crystal & symmetry & case & theory & result & measured \\
\hline
Heusler Co₂MnGe & - & - & r2SCAN & crystal density 8.87 g/cm3; energy relative to the most stable decomposition products -44 meV atom⁻¹; E_coh per atom 4.41 eV/atom; DOS(EF) 0.31 per eV per atom & - \\
Fe₂Sc₃F₁₅ & P4/mmm, tetragonal & - & r²SCAN+U & E_form -3.60 eV/atom & - \\
perovskite potassium cobalt fluoride & - & - & r2SCAN & volume per atom 13.3 Å³/atom & volume 13.49 Å³/atom (diffraction) \\
rock-salt manganese(II) oxide & - & - & r²SCAN+U & strain ε of the best symmetry-retaining coincidence lattice with Fe(001) 8.7 % & - \\
antifluorite lithium telluride & - & - & HSE06 & theoretical band gap Eg 3.20 eV & - \\
dinickel boride & I4/mcm, tetragonal & partner: Ru(0001) & r2SCAN & r2SCAN work of adhesion to Ru(0001) 3.99 J/m2; ratio of work of adhesion to work of cohesion for the interface with Ru(0001) (DFT-r2SCAN) 0.71; interface energy γ_int with the (0001) face of ruthenium from r²SCAN 1.33 J/m2 & - \\
SrZn(CO₃)₂ & P4̄n2, tetragonal & - & DD-r²SCANH with spin-orbit coupling & theoretical band gap Eg 7.95 eV & - \\
CsFe₂AsS & I4mm, tetragonal & - & r2SCAN & strain ε of the best symmetry-retaining coincidence lattice with Fe(001) 2.2 %; minimal coincident interface area (MCIA) with Fe(001) at 2% tolerance 140 Å²; ε_misfit on Fe(001) (best simple lattice match) 2.2 % & - \\